First-principles data

vdW-DF3-opt2 gives LuCoC2 [Amm2] a lattice parameter a of 3.411 Å, a unit-cell edge length b of 4.457 Å and a c-axis length of 5.917 Å. Measurements on LuCoC2 (Amm2) find a = 3.423, b = 4.489, c = 5.992 Å (orthorhombic CeNiC2-type, 298 K, Amm2 setting, single crystal XRD, on the paper's own axes).
PBE0 gives CoBr2 [P-3m1] (remark: of the electrons alone, at long wavelengths) an index of refraction (n) of 1.85 and an optical anisotropy Δn of 0.320.
r2SCAN+D4 gives HgCr2S4 [Fd-3m] a formation enthalpy of -0.9 eV atom⁻¹.
r2SCAN0 predicts that AlB2-type chromium diboride has a magnetization M of 0.8 μB per atom.
DFT (PBEsol) predicts that Cu3PS4 (copper(I) tetrathiophosphate) [Pmn2_1] has a mean atomic volume of 17 Å³/atom. In the lab, Cu3PS4 (Pmn21) shows a volume of 17.52 Å³/atom (diffraction).
vdW-DF-cx gives chalcopyrite copper aluminum selenide a formation enthalpy of -0.6 eV atom⁻¹.
vdW-DF2 predicts that TaPt3 [P2_1/m] has a formation enthalpy of -0.6 eV atom⁻¹.
revTPSS predicts that MgCu2-type CaAl2 has a stiffness matrix element C33 of 122 GPa, a stiffness matrix element C44 of 44.3 GPa and a stiffness matrix element C66 of 44.3 GPa.
MS2 predicts that rock-salt calcium monosulfide [Fm-3m] has a mean atomic volume of 23 Å³/atom. Experiment gives CaS (Fm-3m) a volume of 23.03 Å³/atom (diffraction).
BLYP gives CaI2 (calcium diiodide) [P-3m1] (remark: it relaxed far from the starting structure) a mean atomic volume of 74 Å³/atom.
r2SCANh gives Ca4PrO(BO3)3 (PrCOB) [Cm] a lattice parameter a of 8.127 Å, a unit-cell edge length b of 15.980 Å, a c-axis length of 3.613 Å and a beta of 101.44 degrees. Experiment gives Ca4PrO(BO3)3 (Cm) a = 8.135, b = 16.067, c = 3.602 Å (295 K, powder XRD, on the paper's own axes).
an optimally tuned hybrid with spin-orbit coupling gives CsLaP4O12 [P21] (on the r2SCAN structure) a computed band gap E_g of 9.3 eV.
HSE06+D3 predicts that rock-salt europium monoselenide has a stiffness matrix element C33 of 131 GPa, a stiffness matrix element C44 of 22.9 GPa and a stiffness matrix element C66 of 22.9 GPa. In experiments on it, the C44 is 22.8 GPa (NaCl type, single crystal).
rVV10 gives hexagonal pentatitanium trisilicide a lattice parameter a of 7.477 Å and a c-axis length of 5.134 Å. Experimentally, Ti5Si3 (P63/mcm) has a = 7.47, c = 5.16 Å (D8_8, Mn5Si3 type).
HSEsol gives α-cuprous azide a computed band gap E_g of 3.0 eV. In experiments on it, the band gap is 4.17 eV.
CAM-B3LYP gives Ba6BiB3S12 [P21/c] (on the r2SCAN+rVV10 structure) a computed band gap E_g of 6.3 eV.
rVV10 gives B2 cobalt monoaluminide an effective isotropic shear modulus μ of 118 GPa, an effective isotropic Young modulus Y of 291 GPa, a Poisson's ratio (polycrystalline average) of 0.232, a stiffness matrix element C11 of 301 GPa, a stiffness matrix element C12 of 121 GPa and a stiffness matrix element C13 of 121 GPa. As measured, it has a Young's modulus of 300 GPa.
revPBE predicts that alpha-quartz germanium oxide has a lattice parameter a of 5.173 Å and a c-axis length of 5.823 Å. As measured, it has a = 4.972, c = 5.684 Å (trigonal, C8 type).
DFT (LDA) predicts that monoclinic potassium ytterbium double tungstate has a mean atomic volume of 12 Å³/atom.
r2SCAN with independent particles and r2SCAN's gap gives cadmium germanium diphosphide chalcopyrite (on the r2SCAN structure) (remark: at long wavelengths) an index of refraction (n) of 3.33 and an optical anisotropy Δn of 0.0147. Measurements on it find a refractive index of 3.15 (chalcopyrite, at 10600 nm) and a size of the birefringence of 0.0135 (at 2100 nm, optically positive, prism).
r2SCAN0 predicts that chalcopyrite cadmium tin diphosphide [I-42d] (on the r2SCAN+rVV10 structure) has a computed minimum direct band gap of 2.03 eV. As measured, CdSnP2 (I-42d) has a band gap of 1.2 eV.
HSE06+D3 predicts that chalcopyrite TlCuSe2 has a mean atomic volume of 25 Å³/atom. Experiment gives it a volume of 24.81 Å³/atom (diffraction).
r2SCAN+rVV10 predicts that Tl2CeP2S7 [P2_1/c] has a lattice parameter a of 9.219 Å, a unit-cell edge length b of 6.714 Å, a c-axis length of 20.460 Å and a beta of 107.95 degrees.
hybrid DFT (HSE06) gives Sr2Bi2O5 [Pnma] a formation enthalpy of -2.0 eV atom⁻¹.